tetragonal PdRu3Ti8 (space group P4/mmm), neutral missing titanium atom (v_Ti) (site 3 of 4), 48 atoms per supercell; r2SCAN; density of states within about 0.4 eV of the Fermi level: 0.871 states/eV per atom
Ti6N2O (space group P-31m); r2SCAN; lattice constant a: 5.168 Å; lattice constant c: 4.767 Å
WMo (space group P4/nmm); MACE-MPA-0 (machine-learned potential); volume: 15.9 Å³ per atom
tetragonal AgPd6Hf (space group P4/mmm); OFR2; density of states within about 0.4 eV of the Fermi level: 0.785 states/eV per atom
hexagonal AlZrMg(10-10) surface (space group P-62m), 6.8 Å thick film; HSE06; theoretical band gap: 0.00 eV
Mg2SiO4 (space group P-3m1), Ta substituting for Mg (site 1 of 2), 1 in 8; LDA (remark: doubtful: the moment doesn't fit the electron count, so bands are partly filled on this k-mesh); net spin moment of the cell: 2.779 μB; largest spin moment on one atom: 1.828 μB
orthorhombic Pt2TiZrSi2(010) surface (space group Pmc21), 7.4 Å thick film; v2-sregTM; work function: 3.98 eV
orthorhombic BaSi(010) surface (space group Pnma), 6.1 Å thick film; PBEsol; work function: 2.60 eV
tetragonal CrBaS2 (space group P4/nmm), yttrium on the barium site (Y_Ba), site fraction 1/8; HSE06; theoretical widest gap near the Fermi level: 1.130 eV; theoretical gap between filled and empty levels: 0.000 eV; net spin moment of the cell: 1 μB; largest spin moment on one atom: 3.903 μB
monoclinic W5NbCN5 (space group Pm); PBEsol; volume: 10.2 Å³ per atom
PbSnTe2, (11-20) film, about 9 Å thick ({110} on the underlying cubic axes), with Se for the outermost Te; rev-vdW-DF2; electron affinity: 3.92 eV
Ba2InGa7 (space group P-4m2), neutral Ga vacancy (site 2 of 5), 30-atom cell; r²SCAN+SOC; density of states within about 0.4 eV of the Fermi level: 0.273 states/eV per atom
tetragonal Ba4SbTe2Cl(100) surface (space group I4/mmm), 13.7 Å thick film; r²SCAN+D3(BJ)-ATM; ionization energy: 3.31 eV
trigonal PtHf2S5Se (space group P3m1), arsenic on the selenium site (As_Se), site fraction 1/4; RS-DDH (remark: doubtful); net spin moment of the cell: 0.000 μB; largest spin moment on one atom: 0.000 μB
Zr6RhAl2 (space group P-62m); optB88-vdW; density of states within about 0.4 eV of the Fermi level: 1.042 states/eV per atom
SrMg2P2O8 (space group P-3); r2SCAN; electron effective mass: 0.51 electron masses
HfRuNiZn (space group Pmmm); rMS-RPBEl (remark: doubtful: it includes the strain energy of another functional's geometry); formation energy: -0.46 eV per atom
monoclinic Zn2Rb2OS2 (space group C2/m), neutral native sulfur interstitial (S_i), 28 atoms per supercell; HSE06; theoretical widest gap near the Fermi level: 2.584 eV; theoretical gap between filled and empty levels: 2.584 eV
HfNb3CN2 (space group Imm2), (100) surface, 11.0 Å film; N12; work function: 2.92 eV
tetragonal Ru5V4Zr (space group P4/mmm), neutral missing zirconium atom (Va_Zr), vs. pure elements, 40 atoms/cell; PET-MAD-S 1.6 (machine-learned potential); formation energy: 2.75 eV
Mg3Hf2TiPd6 (space group Cmmm); MACE-MPA-0 (machine-learned potential); bulk modulus: 84 GPa
hexagonal Fe3As(0001) surface (space group P63/mmc), 4.2 Å thick film; HSE06 (remark: doubtful: it includes the strain energy of another functional's geometry); surface energy: 1.16 J/m²
tetragonal SnS(110) surface (space group I4/m), 11.8 Å thick film; LAK; theoretical band gap: 1.63 eV; vs experiment: bulk SnS (Pnma): band gap = 1.08 eV (300 K, optical absorption)
Nb2AlC MAX phase (space group P63/mmc), Sn substituting for Al, 1 in 8; PET-OMAD-S (machine-learned potential); substitution energy: 0.17 eV
hexagonal PtLuAs (space group P63/mmc); PBEsol; density of states within about 0.4 eV of the Fermi level: 0.281 states/eV per atom
orthorhombic TiBaO3 (space group C2221), scandium on the barium site (Sc_Ba) (site 2 of 2), site fraction 1/6; HSE06; theoretical widest gap near the Fermi level: 3.659 eV; theoretical gap between filled and empty levels: 0.000 eV; vs experiment: undoped TiBaO3 (P4mm): band gap = 3.2 eV
orthorhombic Nb2BaO6 (space group Pbam); PBEsol; formation energy: -2.93 eV per atom
K5H4F (space group Immm), (100) surface, 3.9 Å film; HISS; theoretical band gap: 3.79 eV
cubic VCsCl6 (space group F-43m), tin on the vanadium site (Sn_V), site fraction 1/4; r2SCAN (remark: doubtful: the moment doesn't fit the electron count, so bands are partly filled on this k-mesh); net spin moment of the cell: 0.501 μB; largest spin moment on one atom: 0.050 μB
trigonal PdNaO6I(11-20) surface (space group P312), 5.1 Å thick film; PBEsol; theoretical band gap: 0.15 eV
TiMo2VS8 (space group P3m1), P substituting for S (site 2 of 8), 1 in 24; HSE06+D3(BJ); density of states within about 0.4 eV of the Fermi level: 0.120 states/eV per atom; spin polarisation near the Fermi level: 59.00 %; net spin moment of the cell: 4.008 μB; largest spin moment on one atom: 1.147 μB
orthorhombic GeSiO4(010) surface (space group Cmmm), 6.1 Å thick film; PET-OMat-S (machine-learned potential); surface energy: 0.69 J/m²